{"compound": "Sn₂S₃Se", "space_group": "Imm2", "system": "N-on-S substitution (site 3 of 3), 1 out of 12", "method": "GGA-PBE", "computed largest energy gap near the Fermi level [eV]": 0.291, "computed electronic gap between occupied and empty levels [eV]": 0.291}
{"compound": "niobium oxide diiodide", "space_group": "P1", "method": "LDA", "computed largest energy gap near the Fermi level [eV]": 0.622, "computed electronic gap between occupied and empty levels [eV]": 0.622, "experimental value": "NbOI2 (C2): optical gap 1.74 eV (nanostructure, 100 nm, optical absorption)"}
{"compound": "HfTiS₄", "space_group": "P-3m1", "method": "r2SCAN+D3(BJ)", "computed largest energy gap near the Fermi level [eV]": 0.560, "computed electronic gap between occupied and empty levels [eV]": 0.560}
{"compound": "thallium lead iodide", "space_group": "Cmcm", "method": "LDA", "computed largest energy gap near the Fermi level [eV]": 1.931, "computed electronic gap between occupied and empty levels [eV]": 1.931, "experimental value": "band gap 2.23 eV (powder, 295 K, diffuse reflectance)"}